Computed values

Experimentally, MgO (Fm-3m) has a formation enthalpy of -601.6 kJ/mol. When zinc-blende MgO is calculated with r2SCAN, the formation enthalpy is -2.82 eV atom⁻¹.
When GeSi2N4 [P2_1/m, no. 11] (biaxial ε∥ = -0.5%, (010) plane) is calculated with GFN1-xTB (tight binding), the average volume per atom is 11.7 Å3/atom.
When Sc4InN5 [C2/m, no. 12] is calculated with PBE, the hole effective mass mh* harmonically averaged over directions is 0.516 m_0, the GH is 130.3 GPa, the isotropic Young's modulus in the Voigt–Reuss–Hill (VRH) scheme is 318.1 GPa, the Voigt-Reuss-Hill Poisson ratio ν_VRH is 0.221 and the longitudinal sound speed in the polycrystalline material is 8.414 km/s.
We ran PBE on BaCeNCl3 [Ima2, no. 46] (biaxial ε∥ = +3.6%, (001) plane) and found that its calculated minimum vertical band gap is 1.469 eV.
When Sr4Ti2MnO10 [I4/mmm, no. 139] is calculated with PBE+U, the formation enthalpy is -3.20 eV atom⁻¹.
When Pb2ZrTiO6 [P4mm, no. 99] (biaxial ε∥ = +2.4%, (001) plane) is calculated with LDA, the calculated band-gap energy is 1.69 eV.
We ran r2SCAN on CsMnI3 [P6_3/mmc, no. 194] and found that its calculated band-gap energy is 2.81 eV.
We ran r2SCAN on InLaNb2O7 [I-4m2, no. 119] and found that its me* is 0.55 m_0.
When Sc2O2Te [I4/mmm, no. 139] is calculated with PBE, the lowest optical-branch frequency at the BZ center (negative for an imaginary mode) is 49.37 1/cm.
When NbNiGe2Si2 [C2, no. 5] is calculated with PBEsol, the cell parameter a is 4.639 Å, the b-axis lattice constant is 8.400 Å, the lattice constant c is 4.944 Å, the volumetric mass density is 6.704 g cm⁻³, the mean nearest-neighbour (NN) spacing is 2.578 Å and the interaxial angle β in the conventional cell is 114.8 deg.
We ran PBE on TaP [P-6m2, no. 187] (remark: doubtful: it includes the strain energy of another functional's geometry) and found that its formation enthalpy is -0.94 eV atom⁻¹.
When SiPSe3 [P2_1/c, no. 14] is calculated with PBE, the formation enthalpy is -0.02 eV atom⁻¹.
We ran PBE+D3 on kesterite-type Cu2HgSnS4 (remark: doubtful: it includes the strain energy of another functional's geometry) and found that its formation enthalpy is -0.35 eV atom⁻¹.
Measurements on unstrained SiO2 (P3221) find a highest zone-centre phonon of 1157 cm⁻¹ (1.5 K, infrared reflectivity fit). We ran PBEsol on low quartz (SiO2) (+3% [1-100] uniaxial strain, lateral dimensions fixed) (remark: without LO-TO splitting) and found that its highest-frequency Γ mode without LO–TO splitting is 1145 1/cm.
When In3Ga [Cmmm] is calculated with LDA (remark: doubtful), the Fermi velocity averaged over the Fermi surface is 10.97 10⁵ m/s.
When Al2S3 [P-3m1, no. 164] is calculated with LDA, the bulk modulus B0 is 46 GPa.